{"formula": "MoPt5", "sg": "P2/m, #10", "xc": "TPSS", "density of electronic states g(E) within roughly 0.4 eV on either side of the Fermi level [states/eV per atom]": 1.062}
{"formula": "GeO4Ti", "sg": "F-43m, #216", "xc": "DFT-LDA", "atomic volume [Å^3/atom]": 21.9}
{"formula": "GePtZr", "sg": "P6_3mc, #186", "xc": "DFT (PBEsol)", "remark": "without LO-TO splitting", "maximum zone-center phonon frequency (no LO-TO splitting) [1/cm]": 231}
{"formula": "BaBiBrMg", "sg": "R-3m, #166", "xc": "PET-OMAD-S (machine-learned potential)", "atomic volume [Å^3/atom]": 34.8}
{"formula": "rock salt AlN", "case": "-1.6% uniaxial strain along [111]", "xc": "DFT (PBEsol)", "strain energy per atom [meV atom⁻¹]": 4.526, "axial stress under uniaxial loading (tensile positive) [GPa]": -10.84}
{"formula": "MnSe", "sg": "Cmc21", "xc": "DFT (PBEsol)", "maximum local spin moment [Bohr magnetons]": 4.025}
{"formula": "AlHf4Pd", "sg": "I422, #97", "xc": "DFT (PBEsol)", "atomic volume [Å^3/atom]": 19.3}
{"formula": "HfSc2Te4", "sg": "Cmmm, #65", "case": "+1% biaxial strain in the (001) plane", "xc": "DFT (r2SCAN)", "remark": "without LO-TO splitting", "maximum zone-center phonon frequency (no LO-TO splitting) [1/cm]": 216}
{"formula": "CdGeS4Tl2", "sg": "I-42m, #121", "xc": "PET-MAD-S 1.6 (machine-learned potential)", "elastic stiffness coefficient c44 [GPa]": 6.85, "Voigt-Reuss-Hill Poisson ratio ν_VRH": 0.331, "polycrystalline longitudinal sound velocity [km/s]": 2.780, "transverse wave speed cT in a polycrystalline solid [km/s]": 1.398, "Debye temperature derived from elastic moduli [K]": 159.3}
{"formula": "Fe2In3Mn", "sg": "Cmmm, #65", "xc": "hybrid DFT (HSE06)", "atomic volume [Å^3/atom]": 18.1}
{"formula": "GePd", "sg": "P2_13, #198", "xc": "DFT (r2SCAN)", "remark": "without LO-TO splitting", "maximum zone-center phonon frequency (no LO-TO splitting) [1/cm]": 166}
{"formula": "AgBa2", "sg": "I4/mmm, #139", "xc": "rev-vdW-DF2", "remark": "without LO-TO splitting", "maximum zone-center phonon frequency (no LO-TO splitting) [1/cm]": 91}
{"formula": "AsO4Y", "sg": "I4_1/a, #88", "case": "on the lattice of ScAsO4", "xc": "hybrid DFT (HSE06)", "calculated minimum direct band gap [eV]": 7.039}
{"formula": "YLu3Sb2Se2", "sg": "Cm", "case": "on the lattice of YLu3Sb2Te2", "xc": "DFT (r2SCAN)", "average nearest-neighbor distance [Å]": 3.018, "⟨dNN⟩ (Se site, 6-fold coordination) [Å]": 3.022}
{"formula": "InN2Sc", "sg": "P3m1, #156", "case": "at 8 GPa", "xc": "hybrid DFT (HSE06)", "calculated bandgap energy [eV]": 2.61}
{"formula": "ilmenite-type LiNbO3", "case": "-1% biaxial strain in the (11-20) plane", "xc": "DFT (r2SCAN)", "atomic volume [Å^3/atom]": 11.0, "expt.": "unstrained LiNbO3 (R-3): volume 11.26 Å³/atom (diffraction)"}
{"formula": "Ge2PbS2Se", "sg": "Cmc2_1, #36", "case": "on the lattice of PbSn2S2Se", "xc": "hybrid DFT (HSE06)", "remark": "without LO-TO splitting", "maximum zone-center phonon frequency (no LO-TO splitting) [1/cm]": 323}
{"formula": "I3MgTl", "sg": "P2_1/m, #11", "xc": "DD-RSH-CAM", "calculated bandgap energy [eV]": 3.81}
{"formula": "La3Zn2", "sg": "I4/mmm, #139", "xc": "MACE-MPA-0 (machine-learned potential)", "atomic volume [Å^3/atom]": 28.6}
{"formula": "CdMg4S6Zn", "sg": "C2/m, #12", "xc": "MACE-MPA-0 (machine-learned potential)", "polycrystalline shear modulus in the Voigt-Reuss-Hill approximation [GPa]": 33.97, "VRH Young's modulus [GPa]": 87.73, "Voigt-Reuss-Hill Poisson ratio ν_VRH": 0.291, "polycrystalline longitudinal sound velocity [km/s]": 5.684, "transverse wave speed cT in a polycrystalline solid [km/s]": 3.084, "Debye temperature derived from elastic moduli [K]": 390.1}
{"formula": "L12 Rh3Ta", "sg": "Pm-3m, #221", "xc": "r2SCAN+rVV10", "density of electronic states g(E) within roughly 0.2 eV on either side of the Fermi level [states/eV per atom]": 0.480, "mean Fermi velocity ⟨vF⟩ [10⁵ m/s]": 5.611}
{"formula": "Sr2CrNbO6", "sg": "C2/m", "case": "at 6 GPa", "xc": "TASK", "remark": "not the ground state", "maximum local spin moment [Bohr magnetons]": 2.771}
{"formula": "AgBrK2O", "sg": "P4/mmm, #123", "xc": "DFT (PBEsol)", "incompressibility [GPa]": 32}
{"formula": "SiGeS2Se2", "sg": "P1", "xc": "hybrid DFT (HSE06)", "ρ_calc [g/cc]": 3.476, "average nearest-neighbor distance [Å]": 2.199, "average nearest-neighbor distance around Ge (CN = 4) [Å]": 2.304, "average nearest-neighbor distance around Si (CN = 4) [Å]": 2.206}